Calculated properties

Within mBEEF, Cu2SrO2 [No. 141] (+1% uniaxial strain along [001]) is found to have a calculated E_gap of 2.17 eV. In the lab, unstrained Cu2SrO2 (I41/amd) shows a band gap of 3.3 eV.
LaPtI [P-3m1] (+2.25% biaxial strain in the (0001) plane) was studied in M06-SX, where its calculated E_gap equals 1.24 eV.
Within DD-RSH-CAM, antifluorite lithium sulfide [No. 225] is found to have a calculated E_gap of 5.29 eV.
La3PSeS [C2] was studied in BEEF-vdW, where its calculated E_gap equals 0.00 eV.
Within HSE06, β-sodium azide (started as R-3m) is found to have a calculated E_gap of 5.45 eV.
Within HISS+SOC, cesium hydrosulfide [No. 11] is found to have a calculated E_gap of 4.69 eV.
Within HSE06, OsSi4P4 [No. 1] (+1.5% uniaxial strain along [010]) is found to have a calculated E_gap of 2.18 eV.
BiAlSb2S6 [R3m] was studied in HSE06+D3(BJ), where its calculated E_gap equals 0.97 eV.
Within HSE06, AlCa [No. 63] (on the lattice of SrAl) is found to have a calculated E_gap of 0.00 eV.
Within HSE06, ReIr5 [Cmmm] (-1.5% biaxial strain in the (001) plane) is found to have a calculated E_gap of 0.00 eV.
Within HSE06, Ag3VTe4 [P-43m] is found to have a calculated E_gap of 1.36 eV.
Within HISS, Zn2La2I [No. 187] is found to have a calculated E_gap of 0.00 eV.
Within HSE06, GaScF6 [No. 225] is found to have a calculated E_gap of 9.22 eV.
Within rev-vdW-DF2, CuLaTe [No. 187] is found to have a calculated E_gap of 0.00 eV.
ordered Sn0.25Si0.75STe [No. 1] was studied in DD-r2SCANH, where its calculated E_gap equals 2.38 eV.
TiZnAgCuS4 [No. 82] was studied in HSE06, where its calculated E_gap equals 1.68 eV.
Within HSE06, Zr2NTe [P63/mmc] is found to have a calculated E_gap of 0.00 eV.
Nb2HfN [No. 129] was studied in PBEsol+DMFT, where its calculated E_gap equals 0.00 eV.
Within PBEsol, TiNbRh4Al2 [Pmm2] is found to have a calculated E_gap of 0.00 eV.
TlBiSe2 [R3m] was studied in r2SCAN, where its calculated E_gap equals 0.66 eV.
Within GW (G0W0@r2SCAN), Sr2SiGeO6 [P21] is found to have a calculated E_gap of 6.64 eV.
Within SCAN+rVV10, RhNaTe2 [No. 164] is found to have a calculated E_gap of 0.36 eV.
CdTi2 [No. 69] was studied in optPBE-vdW, where its calculated E_gap equals 0.00 eV.
Within r2SCAN+rVV10, elpasolite CuKCs2F6 (-2.4% biaxial strain in the (111) plane) is found to have a calculated E_gap of 2.15 eV.